Computed values

| compound | symmetry | system | experiment | functional | remark | result |
|---|---|---|---|---|---|---|
| HfZrBeGe3Se | P4/nmm | - | - | DFT (r2SCAN) | - | average volume per atom 17.1 Å3/atom |
| orthorhombic Mo3GaSi5 | Pnma, No. 62 | (101)-oriented surface | - | DFT (r2SCAN) | - | specific surface energy 2.20 J/m^2 |
| Co2ZrIn | Fm-3m | (111) surface | - | DFT (r2SCAN) | - | specific surface energy 2.26 J/m^2 |
| monoclinic K2Cu2ThS4 | C2/m, No. 12 | (20-1)-oriented surface | - | DFT (r2SCAN) | - | specific surface energy 0.34 J/m^2 |
| PbCu16Be7Ge7SiTe32 | P1 | - | - | Slack's formula on r2SCAN's elastic constants | - | phonon thermal conductivity at T = 300 K (Slack model) 0.9 W m⁻¹ K⁻¹ |
| cubic NiZnAs | F-43m, No. 216 | - | - | DFT (r2SCAN) | - | volumetric mass density 7.47 g cm⁻³; energy relative to competing phases 8 meV atom⁻¹; cohesive energy (E_coh) 3.25 eV per atom; total DOS at the Fermi energy 0.45 per eV per atom |
| cubic perovskite AgNiF3 | - | - | - | DFT (r2SCAN) | - | heat of formation -1.82 eV per atom |
| orthorhombic CaRhO3 | Pnma, No. 62 | - | - | DFT (r2SCAN) | - | shear modulus of elasticity 77 GPa; elastic modulus 199 GPa |
| monoclinic W12Ru24Pd6Be6B12H | Pm, No. 6 | no spin | - | DFT (r2SCAN) | - | heat of formation -0.21 eV per atom |
| triclinic Ni6IrZn3Ga2 | P1, No. 1 | (001)-oriented surface | - | DFT (r2SCAN) | on the NiIrZnGa side of (001), C next to Ir, H to Ir and Ni | r2SCAN dissociative adsorption energy of CH4 (adjacent fragments) -0.05 eV |
| Ni5PtN2 | Cmmm | - | - | DFT (r2SCAN) | - | heat of formation 0.03 eV per atom |
| trigonal K2BaO2 | P-3m1, No. 164 | ion: O, by: vacancy, directions: 1 | - | a learned potential (on structures that it relaxed and DFT didn't) | - | activation energy for oxygen migration by the vacancy mechanism along the most favourable path, from a machine-learned interatomic potential 0.67 eV |
| Ti4Ge2C3 | P-3m1 | - | - | DFT (r2SCAN) | - | heat of formation -0.73 eV per atom |
| trigonal Co6Ir2Ga7Al2 | P-3m1, No. 164 | - | - | DFT (PBEsol) | - | net spin moment 0.00 Bohr magnetons per atom |
| Sr3La3Zn2RuO12 | Cm | - | - | r2SCAN (on a learned potential's structures, which DFT didn't relax again where its forces were small, with any size correction from that potential's own relaxations) | here with no correction for the supercell's size | diffusion barrier of oxygen vacancies along the easiest route 0.76 eV |
| tetragonal Cd2SnGeN4 | I-4, No. 82 | - | - | DFT (r2SCAN) | - | bulk modulus 147 GPa |
| trigonal Ba2Mg2Zn2B3As4N3 | P321, No. 150 | - | - | hybrid DFT (HSE06) | - | computed band-gap energy 1.52 eV |
| orthorhombic LiCuO2 | Cmcm, No. 63 | - | - | DFT (r2SCAN) | - | computed band-gap energy 0.72 eV |
| monoclinic Mg2CdZn2S5 | C2, No. 5 | - | - | DFT (r2SCAN) | - | average volume per atom 21.9 Å3/atom |
| tetragonal VW5Sn | I4/mmm, No. 139 | - | - | DFT (r2SCAN) | - | mean surface energy of the equilibrium morphology 1.52 J/m^2; fractional area of the dominant set of symmetry-equivalent faces on the Wulff polyhedron 64 %; particle flatness (Wulff model) 3.49; degree of elongation of the equilibrium particle shape 1; Wadell sphericity of the Wulff polyhedron 0.70; formation energy ΔE_f for a 5 nm crystallite 0.267 eV per atom |
| triclinic CaHf7O15 | P1, No. 1 | - | - | PBEsol ΔSCF, scaled to measurement | - | estimated E_abs (Ce³⁺, lowest 4f→5d) 3.02 eV |
| spinel ZnGa2O4 | Fd-3m, No. 227 | - | density 6.1544 g/cm³ | DFT (r2SCAN) | - | volumetric mass density 6.18 g cm⁻³; energy relative to competing phases -54 meV atom⁻¹; cohesive energy (E_coh) 4.66 eV per atom |
| CaRe2O8 | P-3m1 | (0001) surface | - | r2SCAN+rVV10 | - | IP 9.13 eV |
| Pb2Ti3O8 | Pbam | - | - | hybrid DFT (HSE06) | - | computed smallest direct gap 4.01 eV |
| tetragonal LiPa2TaO8 | P-42m, No. 111 | - | - | DFT (r2SCAN) | - | average volume per atom 12.1 Å3/atom |
| orthorhombic NbVO4 | Pbcn, No. 60 | (110)-oriented surface | - | DFT (r2SCAN) | - | specific surface energy 1.16 J/m^2 |
| hexagonal Sc3ZrP4 | P63/mmc, No. 194 | - | - | DFT (r2SCAN) | - | heat of formation -1.63 eV per atom |
| tetragonal NaLiGd2Mg2Si2O8F4 | I41/acd, No. 142 | - | - | DFT (r2SCAN) | - | heat of formation -3.40 eV per atom |
| ScGaAl2O6 | Pna21 | - | - | hybrid DFT (HSE06) | - | computed smallest direct gap 6.02 eV; computed band gap with SOC 6.02 eV |
| inverse trirutile Cr2WO6 | P42/mnm, No. 136 | - | density 6680 kg/m³ | DFT (r2SCAN) | - | volumetric mass density 6.85 g cm⁻³; energy relative to competing phases -14 meV atom⁻¹; cohesive energy (E_coh) 5.95 eV per atom |
| orthorhombic NdErNi | Cmcm, No. 63 | (010)-oriented surface, no spin | - | DFT (r2SCAN) | - | specific surface energy 0.81 J/m^2 |
| cubic YZrAs2 | Fd-3m, No. 227 | - | - | DFT (r2SCAN) | - | shear modulus of elasticity 65 GPa; elastic modulus 161 GPa |